Calculated properties

| Crystal | Space group | System | Method | Remark | Result | experiment |
|---|---|---|---|---|---|---|
| AgVP2 | R-3m, rhombohedral | - | PBEsol | doubtful | average DOS within approximately ±0.2 eV of the Fermi level 0.338 states/eV per atom | - |
| ScInAl2O6 | Cm, monoclinic | - | PBEsol | - | calculated minimum direct band gap 3.458 eV | - |
| Al2Pt | P4/mmm, tetragonal | - | r2SCAN | - | average DOS within approximately ±0.2 eV of the Fermi level 0.390 states/eV per atom; average Fermi velocity 8.442 10⁵ m/s | - |
| Sc2Pb2S5 | - | two-dimensional crystal | WC | - | ionization energy 6.21 eV | - |
| willemite-II Si3N4 | I-43d, cubic | - | LDA | without LO-TO splitting | highest phonon wavenumber at q = 0 (without LO–TO splitting) 933 cm-1 | Si3N4 (P63/m): highest zone-centre phonon = 1047 cm⁻¹ (Raman) |
| Sc3InGa2N6 | P3m1, trigonal | - | PBEsol | - | low-frequency dielectric constant 45.5 | - |
| HgMg2SeTe2 | I-4m2, tetragonal | - | PET-OMat-S (machine-learned potential) | - | ΔE_f -0.74 eV per atom | - |
| Cd5Zn2S7 | R3m | - | PBEsol | - | ΔE_f -0.65 eV per atom | - |
| YNbO4 | P21, monoclinic | - | SevenNet-l3i5 (machine-learned potential) | without LO-TO splitting | highest phonon wavenumber at q = 0 (without LO–TO splitting) 726 cm-1 | YNbO4 (M fergusonite (monoclinic), C2/c): highest zone-centre phonon = 832 cm⁻¹ (Raman-active modes only, Raman spectroscopy) |
| CsCl-type HfCo | - | - | PBEsol | not the ground state; doubtful | B_0 166 GPa | - |
| HfTa3O8 | Pmmm | - | PBE+rVV10L | - | average DOS within approximately ±0.4 eV of the Fermi level 0.387 states/eV per atom | - |
| RuCo2NiSi8 | C2/m, monoclinic | - | GFN1-xTB (tight binding) | - | lowest q = 0 optical phonon frequency ν_opt (minus sign if imaginary) 44.58 cm-1 | - |